| compound | symmetry | system | measured | theory | volume [Å³/atom] |
|---|---|---|---|---|---|
| Sr2YLaIr | P4/mmm | - | - | HSE06 | 39.0 |
| H<sub>2</sub>HgNCl | Pmma | +1% strain applied along the [010] axis | - | r2SCAN+rVV10 | 15.0 |
| CsBrF2 | Pnnm | at 4 GPa | - | PBEsol+D3 | 20.7 |
| Fr<sub>2</sub>KLaI<sub>6</sub> | Fm-3m | - | - | PBEsol | 52.1 |
| GeBiTe<sub>3</sub> | R-3 | - | - | PET-OMat-S+D3(BJ) (machine-learned potential) | 32.1 |
| C<sub>2</sub>H<sub>2</sub>O<sub>4</sub> (oxalic acid) | P2<sub>1</sub>/c | at a pressure of 4 GPa | C2H2O4 (P21/c) at ambient pressure: volume 9.65 Å³/atom (192 K, diffraction) | HSE06+D3(BJ) | 8.2 |
| ZnGeSe2 | P3m1 | - | - | vdW-DF3-opt1 | 23.0 |
| ZrPd<sub>2</sub>Au | I4/mmm | - | - | r2SCAN+SOC | 16.7 |
| Sn<sub>7</sub>S<sub>5</sub>SeTe | R3m | - | - | r2SCAN | 25.9 |
| InGa<sub>5</sub>NPAs<sub>4</sub> | Pmm2 | - | - | SG4 | 20.7 |
| Be<sub>3</sub>SnS<sub>2</sub>Te<sub>2</sub> | P3m1 | at a pressure of 6 GPa | - | vdW-DF3-opt2 | 18.8 |
| GeCu<sub>3</sub> | P6<sub>3</sub>/mmc | - | - | r2SCAN | 12.4 |
| wurtzite CdSe | P63mc | -2.25% uniaxial strain along [11-20] | unstrained CdSe (P63mc): volume 28.05 Å³/atom (diffraction) | PBEsol | 27.9 |
| Hf<sub>5</sub>W | P4/mmm | - | - | PET-OMat-S (machine-learned potential) | 21.4 |
| Hg<sub>4</sub>SiGe<sub>3</sub>Se<sub>4</sub> | Cm | - | - | LDA | 23.0 |
| MgZn4Se4Te | Cm | - | - | LDA | 23.7 |
| AgCuTl<sub>2</sub>S<sub>4</sub> | I-42m | - | - | LDA | 22.8 |
| MgAg2GeS4 | I-4 | - | - | MACE-MPA-0 (machine-learned potential) | 23.0 |
| Ir<sub>3</sub>Au | R-3m | - | - | SevenNet-0 (machine-learned potential) | 15.4 |
| Zn2GeSiBiSb3 | P1 | - | - | PBEsol | 28.3 |
| Ag2MgI4 | P-42m | - | - | GFN1-xTB (tight binding) | 37.0 |
| BaPd2Sn | C2/m | - | - | BLYP | 28.0 |
| thortveitite (Sc2Si2O7) | C2/m | +1.5% biaxial strain in the (100) plane | unstrained Sc2Si2O7 (C2/m): volume 11.47 Å³/atom (diffraction) | mBEEF | 11.9 |
| LiScRhP | F-43m | - | - | PET-MAD-S 1.6 (machine-learned potential) | 14.0 |
| Ba<sub>2</sub>MgIn<sub>3</sub> | Cm | (001)-plane biaxial strain: -1.5% | - | r2SCAN | 32.4 |
| ZnAl<sub>3</sub> | Cmmm | - | - | PBEsol+D3(BJ) | 15.1 |
| BaAg<sub>2</sub>VS<sub>4</sub> | I222 | - | - | HSE12 | 24.0 |
| MoIr2Al | P4/mmm | - | - | r2SCAN | 14.1 |
| CuScSe<sub>2</sub> | I-42d | - | - | PBEsol | 23.5 |
| γ-TiCu | P4/nmm | - | volume 14.22 Å³/atom (diffraction) | SevenNet-l3i5 (machine-learned potential) | 14.4 |
| Ga<sub>4</sub>GeAs<sub>2</sub>Se | I-42m | - | - | HSE06 | 23.5 |
| Fr<sub>2</sub>AsOCl<sub>4</sub>F | I4mm | -1.6% strain applied along the [001] axis | - | PBEsol | 28.4 |